Simulation summary

Formula  Symmetry  Case  Method  Remark  Heat of formation [eV atom⁻¹]  observed
Au3CuAg10  Pm  -  PET-OMat-S (machine-learned potential)  -  -0.01  -
MgTiIrPt  I-4m2  -  rMS-RPBEl  doubtful: it includes the strain energy of another functional's geometry  -0.82  -
Mg2GeO4 (magnesium orthogermanate)  Pbam  -  DFT (r2SCAN)  -  -2.49  -
YAu4Zn3  R-3m  -  hybrid DFT (HSE06)  doubtful: it includes the strain energy of another functional's geometry  -0.44  -
CoRuCu16  C2/m  -  DFT (PBEsol)  -  0.11  -
CuRhHf4  P4/mmm  -  PET-OMAD-S (machine-learned potential)  -  -0.38  -
MgHg7S2Te6  Pm  -  DFT (r2SCAN)  -  -0.31  -
Ga6Ag5Mg  C2/m  -  hybrid DFT (HSE06)  doubtful: it includes the strain energy of another functional's geometry  -0.03  -
Ag2SiS3  P21/c  -  DFT (r2SCAN)  -  -0.48  -
CGe3  Pmmn  -  MACE-MPA-0 (machine-learned potential)  doubtful: it relaxed to a cell whose proportions differ from the given one's by over 8%  0.39  -
PtNiCo8Pd2Cu4  I4/mmm  -  hybrid DFT (HSE06)  doubtful: it includes the strain energy of another functional's geometry  -0.12  -
Y2FeAl6  Fm-3m  -  MACE-MPA-0 (machine-learned potential)  -  -0.46  -
BiInAg  F-43m  -  PBEsol+D3(BJ)  doubtful: it includes the strain energy of another functional's geometry  0.10  -
BiSb3S2Te4  Pm  -  r2SCAN+D3(BJ)  -  -0.20  -
LiScPb2O6  R3  -  DFT (r2SCAN)  -  -1.85  -
HfTiO4 (hafnium titanate)  P2/c  -  DFT (PBEsol)  doubtful: the cells may differ in a second way, such as a distortion that only some of them made, so their differences needn't come from the stated change  -3.40  HfTiO4 (orthorhombic alpha-PbO2 type, disordered, Pbcn): formation enthalpy -2034 kJ/mol, or -3.513 eV/atom (powder, 298 K, oxide-melt solution calorimetry with tabulated oxide enthalpies)
Au5Fe  C2/m  -  DFT (r2SCAN)  -  0.05  -
ScIrGa2  P21/m  -  DFT (r2SCAN)  -  -0.80  -
K2NaZnF6  Fm-3m  -  PET-MAD-S 1.6 (machine-learned potential)  -  -2.68  -
Sr2MgSn  Fm-3m  -  DFT (PBEsol)  -  -0.44  -
NiRhLa2B2N2  P-4m2  -  DFT-LDA  doubtful: it includes the strain energy of another functional's geometry  -1.22  -
Tl2O2ClBr  Pmm2  2D slab, 1 monolayer  SevenNet-0+D3(BJ) (machine-learned potential)  -  -0.73  -
InAu3Sb2  Cmcm  -  hybrid DFT (HSE06)  doubtful: it includes the strain energy of another functional's geometry  -0.09  -
RuTa2Si2  C2/m  -  DFT (r2SCAN)  -  -0.58  -
ReW2S5Se  Cm  2D slab, 1 monolayer  DFT-LDA  doubtful: it includes the strain energy of another functional's geometry  -0.72  -
AgAsSe  Pnma  -  DFT-LDA  doubtful: it includes the strain energy of another functional's geometry  0.08  -
Nb5V  C2/m  -  hybrid DFT (HSE06)  doubtful: it includes the strain energy of another functional's geometry  0.05  -
NiMnSe2S2  Cm  -  vdW-DF-cx  doubtful: it includes the strain energy of another functional's geometry  -0.47  -
RuMn4Hf5  P4/mmm  -  MACE-MPA-0 (machine-learned potential)  -  -0.31  -
ZnHg3Cd4S8  Pm  -  MS-PBEl  doubtful: it includes the strain energy of another functional's geometry  -0.41  -
Al8P5As3  Cm  -  PBEsol+D3(BJ)  doubtful: it includes the strain energy of another functional's geometry  -0.44  -
PtTa  Pmma  -  r2SCAN+rVV10  -  -0.67  -